{"formula": "Sn₂ZnTe₃", "sg": "#164", "xc": "PBEsol", "volume [Å³ per atom]": 28.1}
{"formula": "BaYO₃", "sg": "#74", "xc": "AM05", "B0 [GPa]": 98}
{"formula": "omega-Ta", "xc": "PBEsol", "remark": "doubtful: the average over energy may be far from the value at the Fermi level itself, and can even change the other way", "N(E) within ~0.2 eV of EF [states/eV per atom]": 1.040}
{"formula": "ordered InGa₀.₅Al₀.₅O₃", "sg": "#8", "case": "[010] axis strained uniaxially by +1.5%", "xc": "rSCAN", "theoretical direct band gap [eV]": 2.622}
{"formula": "Na₅NiSO₂", "sg": "#123", "xc": "LDA", "remark": "doubtful: the average over energy may be far from the value at the Fermi level itself, and can even change the other way", "N(E) within ~0.2 eV of EF [states/eV per atom]": 0.611}
{"formula": "cubic BaSnO₃", "case": "input structure in space group P4mm", "xc": "LDA", "remark": "doubtful: it includes the strain energy of another functional's geometry", "ΔE relative to Pm3̄m [meV/atom]": 0.22}
{"formula": "VSi2", "sg": "I4/mmm", "xc": "LDA", "N(E) within ~0.2 eV of EF [states/eV per atom]": 0.399, "mean Fermi velocity ⟨vF⟩ [10⁵ m/s]": 5.035}
{"formula": "In3GaSb4", "sg": "P3m1", "case": "+3% biaxial strain in the (0001) plane", "xc": "PET-MAD-S 1.6 (machine-learned potential)", "volume [Å³ per atom]": 35.0}
{"formula": "Ge4S2SeTe", "sg": "Pm", "xc": "rev-vdW-DF2", "volume [Å³ per atom]": 23.5}
{"formula": "In₂AlP₂Sb", "sg": "#107", "xc": "PBE", "volume [Å³ per atom]": 23.7}
{"formula": "ordered W₀.₂₅Mo₀.₇₅S₁.₅Se₀.₅", "sg": "#156", "xc": "PBE+D3(BJ)", "volume [Å³ per atom]": 17.9}
{"formula": "WC-type VN", "sg": "#187", "case": "[11̄00] axis strained uniaxially by +2%", "xc": "GFN1-xTB (tight binding)", "remark": "without LO-TO splitting", "maximum zone-center phonon frequency (no LO-TO splitting) [1/cm]": 398}
{"formula": "ordered MnSe₀.₅Te₀.₅", "sg": "#187", "xc": "PET-OMat-S (machine-learned potential)", "modulus of rigidity (Hill average) [GPa]": 20.97, "isotropic Young's modulus in the Voigt–Reuss–Hill (VRH) scheme [GPa]": 51.29, "single-crystal elastic constant C11 [GPa]": 58.05, "single-crystal elastic constant C12 [GPa]": 16.19, "single-crystal elastic constant C13 [GPa]": 17.50, "single-crystal elastic constant C33 [GPa]": 59.41}
{"formula": "La₂In", "sg": "#194", "xc": "MACE-MPA-0 (machine-learned potential)", "volume [Å³ per atom]": 32.5}
{"formula": "ScAuGe", "sg": "#186", "case": "+1% isotropic strain within the (112̄0) plane", "xc": "r2SCAN", "elastic strain energy [meV/atom]": 1.668, "average of the two in-plane principal stresses (tension taken as positive) [GPa]": 1.510}
{"formula": "Li₂TiMoO₆", "sg": "#146", "case": "+3% isotropic strain within the (112̄0) plane", "xc": "PBE", "volume [Å³ per atom]": 10.8}
{"formula": "cinnabar-type CdTe", "case": "lattice fixed to that of HgTe", "xc": "r2SCAN", "B0 [GPa]": 37, "observed": "unstrained CdTe (F-43m): bulk modulus 42.4 GPa"}
{"formula": "SrTaNb₂O₆", "sg": "#38", "xc": "MS2", "remark": "doubtful", "N(E) within ~0.2 eV of EF [states/eV per atom]": 0.309}
{"formula": "Ge₃C", "sg": "#160", "xc": "rev-vdW-DF2", "softest optical mode frequency at q = 0 (negative if unstable) [1/cm]": 79.28}
{"formula": "alpha-Si3N4", "sg": "P31c", "case": "-1.5% biaxial strain in the (0001) plane", "xc": "LDA", "theoretical direct band gap [eV]": 4.944, "observed": "unstrained Si3N4 (P31c): optical gap 5.6 eV (powder, diffuse reflectance edge)"}
{"formula": "NbTi₂MoS₈", "sg": "#187", "xc": "optB88-vdW", "theoretical bandgap energy [eV]": 0.00}
{"formula": "NiCu", "sg": "P-6m2", "xc": "MACE-MPA-0 (machine-learned potential)", "ΔEf [eV per atom]": 0.03}
{"formula": "ordered Ba₀.₅Sr₀.₅RuO₃", "sg": "#123", "case": "[110] axis strained uniaxially by -2%", "xc": "PBE", "magnetization M [Bohr magnetons per atom]": 0.37}
{"formula": "Li₂MnF₆", "sg": "#163", "case": "ISPIN = 1", "xc": "PBE+U", "remark": "doubtful: it includes the strain energy of another functional's geometry", "energy relative to the FM-initialized state [meV per Mn atom]": 3637}